First-principles data

r²SCAN predicts that monoclinic ZnFe3Sb8 (space group P2/m, No. 10) has a volume of 22 Å³ per atom.

r²SCAN predicts that rhombohedral Cd4NaAs3 (space group R-3m, No. 166) has a volume of 25 Å³ per atom. As measured, Cd4NaAs3 (R-3m) has a volume of 24.12 Å³/atom (200 K, diffraction).

r²SCAN predicts that TiNb4Mo3 (space group Pmmm) has a volume of 17 Å³ per atom.

r²SCAN predicts that rutile TiO2 (space group P4_2/mnm, No. 136) has a volume of 10 Å³ per atom. As measured, TiO2 (P42/mnm) has a volume of 10.40 Å³/atom (diffraction).

HSE gives Ca7AuV8O16 (space group C2/m) a volume of 12 Å³ per atom.

r²SCAN predicts that trigonal In2Li7 (space group P-3m1, No. 164) has a volume of 18 Å³ per atom.

r²SCAN gives tetragonal Pd6HfPr (space group P4/mmm, No. 123) a volume of 17 Å³ per atom.

r2SCAN+rVV10 gives NiAs-type VP (space group P63/mmc) a volume of 14 Å³ per atom. When VP (P63/mmc) is measured, the volume is 13.62 Å³/atom (diffraction).

r²SCAN gives orthorhombic Ga3Zr4Ge (space group Pmma, No. 51) a volume of 19 Å³ per atom.

r2SCAN+rVV10 gives orthorhombic Cd3Ba4Li2As6 (space group Cmcm, No. 63) a volume of 27 Å³ per atom.

r²SCAN gives Pr3Cu2Al3 (space group Cmcm) a volume of 23 Å³ per atom.

r2SCAN+rVV10 predicts that trigonal ZnMgTeSe (space group P3m1, No. 156) has a volume of 27 Å³ per atom.